PET-OMAD-S (machine-learned potential) run on Sc2Pd4ZnIn in C2/m, C2/m order finished: polycrystalline shear wave velocity = 1.818 km/s, θ_D^el = 241.8 K
HSE06 hybrid DFT run on CsRbO2 in C2/c finished: calculated VBM–CBM gap = 3.30 eV
DFT (PBEsol) run on AgIn2Ni2Pd in Cmmm finished: average DOS within approximately ±0.2 eV of the Fermi level = 0.610 states/eV per atom
optB88-vdW run on Mo5Nb3 in P4/mmm finished: average DOS within approximately ±0.2 eV of the Fermi level = 0.500 states/eV per atom
BEEF-vdW run on SrPb2Hf3O9 in Cmmm finished: mean atomic volume = 14.4 Å3/atom
PET-OMat-S (machine-learned potential) run on CoF6Sr in R-3m finished: single-crystal elastic constant C44 = 19.90 GPa, VRH Poisson's ratio = 0.361, isotropic aggregate V_P = 4.098 km/s, polycrystalline shear wave velocity = 1.913 km/s, θ_D^el = 274.2 K
rMS-RPBEl run on Ir, under biaxial strain of +1.5% in the (110) plane finished: mean atomic volume = 14.3 Å3/atom [experiment: unstrained Ir (Fm-3m): volume 14.15 Å³/atom (diffraction)]
DFT (PBEsol) run on FHOSr in P63mc, [1-100]–[11-20] shear strain: +1.5% finished: electron effective mass = 0.49 mₑ
HSE06 hybrid DFT run on MoTe6W2 in P-6m2 finished: calculated VBM–CBM gap = 1.27 eV
r2SCAN meta-GGA run on CuFeP2Sr2 in P-6m2 (remark: not the ground state) finished: bulk modulus K = 67 GPa
r2SCAN+D3(BJ)-ATM run on C8H12O4 in P-1, at 8 GPa finished: electron effective mass = 2.65 mₑ
MACE-MPA-0 (machine-learned potential) run on Mn3Au4In in I4/mmm (remark: not the ground state) finished: lowest zone-center optical phonon frequency (negative if imaginary) = 44.46 1/cm
DFT (PBEsol) run on C2CoIrNi4Zn2 in I4/mmm finished: formation energy per atom = -0.06 eV per atom
DFT-LDA run on C40 VSi2 in P6222, +1% biaxial strain in the (11-20) plane, other dimensions held finished: average DOS within approximately ±0.2 eV of the Fermi level = 0.601 states/eV per atom
DFT (PBEsol) run on FeHg2SeTe2 in C2/m (remark: doubtful: the cells may differ in a second way, such as a distortion that only some of them made, so their differences needn't come from the stated change) finished: average nearest-neighbor distance = 2.593 Å, lattice constant a = 7.157 Å, b-axis lattice constant = 12.52 Å, c lattice constant = 7.073 Å, ∠(a, c) of the conventional cell = 113.8 degrees, mean distance between the mercury site and the 6 closest atoms = 3.016 Å
DFT (PBEsol) run on Ti8W in I4/mmm finished: formation energy per atom = 0.07 eV per atom
DFT-LDA run on Kr in Fm-3m finished: mean atomic volume = 37.8 Å3/atom
HSE06 hybrid DFT run on V2CrMn in P4/mmm finished: mean atomic volume = 11.7 Å3/atom
r2SCAN+D3(BJ)-ATM run on AlPd2Sn in P21/c finished: average DOS within approximately ±0.4 eV of the Fermi level = 0.262 states/eV per atom
r2SCAN meta-GGA run on Bi2ZnZr6 in P-62m finished: single-crystal elastic constant C33 = 149.3 GPa, single-crystal elastic constant C44 = 68.30 GPa, VRH Poisson's ratio = 0.269, isotropic aggregate V_P = 4.713 km/s, polycrystalline shear wave velocity = 2.648 km/s, θ_D^el = 309.6 K
HSE06+D3 run on C14H12N2Se4 in P-1, at 2 GPa finished: calculated VBM–CBM gap = 1.12 eV
PBEsol+SOC run on CoGaRuTa in F-43m finished: average DOS within approximately ±0.2 eV of the Fermi level = 0.544 states/eV per atom, largest atomic spin magnetic moment = 0.778 Bohr magnetons, maximum absolute m_orb over all atomic sites = 0.038 Bohr magnetons
r2SCAN+D3(BJ) run on Se4TaTe2Ti2 in P3m1, under biaxial strain of +2% in the (0001) plane finished: lattice constant a = 3.622 Å, c lattice constant = 19.89 Å, density ρ = 6.229 g/cm3, average nearest-neighbor distance = 2.667 Å, minimum distance from Ti to its nearest neighbors = 2.604 Å, maximum distance from Ti to its first-shell neighbors = 2.614 Å
TM run on bcc Cu, at 2 GPa finished: mean atomic volume = 11.2 Å3/atom [experiment: Cu (Fm-3m) at ambient pressure: volume 11.50 Å³/atom (diffraction)]
PET-MAD-S 1.6 (machine-learned potential) run on SnZr2 in Pnma finished: bulk modulus K = 105 GPa
optB86b-vdW run on MnPtSSe3 in Pm, ↑↑↓ finished: average DOS within approximately ±0.4 eV of the Fermi level = 0.448 states/eV per atom, spin polarisation near the Fermi level = -14.00 %, largest atomic spin magnetic moment = 2.766 Bohr magnetons, relative total energy (ferromagnetic start = 0) = -13.54 meV per Mn atom
PET-OMat-S (machine-learned potential) run on Cd3MgS2SeTe in Pm (remark: without LO-TO splitting) finished: highest-frequency Γ mode without LO–TO splitting = 303 1/cm
MACE-MPA-0 (machine-learned potential) run on ZrCrP in Pnma finished: bulk modulus K = 151 GPa
DFT (PBEsol) run on CrMoSb4 in Cm, (001)-plane biaxial strain: +2.4%, cell clamped out of plane finished: average DOS within approximately ±0.4 eV of the Fermi level = 0.547 states/eV per atom, largest atomic spin magnetic moment = 2.179 Bohr magnetons, strain energy = 14.86 meV/atom, average in-plane normal stress (+ tensile, − compressive) = 4.537 GPa
DFT (PBEsol) run on IrNi3Pt4 in I4/mmm finished: net magnetic moment μ = 0.36 Bohr magnetons per atom
DFT (PBEsol) run on L10 FeNi, ε_[100] = +3%, uniaxial (remark: not the ground state) finished: mean atomic volume = 10.8 Å3/atom [experiment: unstrained FeNi (P4/mmm): volume 11.49 Å³/atom (diffraction)]
mBJ run on Na2NiO2 in Immm finished: calculated minimum direct band gap = 2.941 eV